| Formula | Space group | System | Method | Remark | top zone-centre optical mode [cm⁻¹] | lab value |
|---|---|---|---|---|---|---|
| PdAuAgCu | #119 | - | r²SCAN | without LO-TO splitting | 199 | - |
| cuprous nitride (Cu₃N) | #221 | - | DFT-LDA | without LO-TO splitting | 710 | Cu3N (cubic anti-ReO3, Pm-3m): highest zone-centre phonon 629.1 cm⁻¹ (film, FTIR reflectivity and transmissivity) |
| KFeF₆ | #166 | - | GGA-PBEsol | without LO-TO splitting | 665 | - |
| Y₂VBiO₈ | #119 | - | r²SCAN | without LO-TO splitting | 878 | - |
| Sc₂InYN₄ | #12 | - | r²SCAN | without LO-TO splitting | 609 | - |
| AuCuGa₂O₄ | #187 | at a pressure of 4 GPa | PBEsol+D3(BJ) | without LO-TO splitting | 774 | - |
| BaK₂SnS₂Se₂ | #5 | - | GGA-PBEsol | without LO-TO splitting | 339 | - |
| Cd₂Si₂PSb₃ | #5 | - | HSE | without LO-TO splitting | 442 | - |
| Pb₂HfZrO₆ | #1 | at a pressure of 3 GPa | HSE | without LO-TO splitting | 807 | - |
| Be3ZnSe4 | P-43m | at 2.5 GPa | PET-OMat-S (machine-learned potential) | without LO-TO splitting | 563 | - |
| Mn4TlAl | Cmmm | - | GGA-PBEsol | without LO-TO splitting | 353 | - |
| L12 Mn₃Ge | #221 | +2.4% axial strain along [001] at fixed cross-section | CHGNet 0.3.0 (machine-learned potential) | without LO-TO splitting | 175 | - |
| Ba₃Sc₂ZrO₉ | #164 | (112̄0) biaxial strain, ε∥ = +4.5%, ε⊥ = 0 | MACE-MPA-0 (machine-learned potential) | without LO-TO splitting | 571 | - |
| BaPt₃Ag₂ | #191 | using the BaPt₃Cu₂ cell parameters | GGA-PBEsol | without LO-TO splitting | 308 | - |
| InAu₂AsS₄ | #1 | - | GGA-PBEsol | without LO-TO splitting | 364 | - |
| KAgF₂ | #194 | +1.5% (112̄0) biaxial strain | r2SCAN+D3(BJ) | without LO-TO splitting | 355 | - |
| Sr2Ru4Ge2AsP | Amm2 | -1% biaxial strain in the (100) plane | MACE-MPA-0 (machine-learned potential) | without LO-TO splitting | 328 | - |
| CaMgTl2BrCl5 | P1 | at 1 GPa | r²SCAN | doubtful; without LO-TO splitting | 299 | - |
| MgZn₈ | #139 | - | HSE | without LO-TO splitting | 237 | - |
| AuGaSe₂ | #84 | (110) biaxial strain, ε∥ = +2%, ε⊥ = 0 | GGA-PBEsol | without LO-TO splitting | 275 | - |
| Pb₂CGe | #156 | - | r²SCAN | without LO-TO splitting | 474 | - |
| Ta6GaSb | Pm-3 | - | PET-OMat-S (machine-learned potential) | without LO-TO splitting | 211 | - |
| MgZnK₂F₆ | #225 | - | r²SCAN | without LO-TO splitting | 526 | - |
| TaNi | #11 | - | GGA-PBEsol | without LO-TO splitting | 240 | - |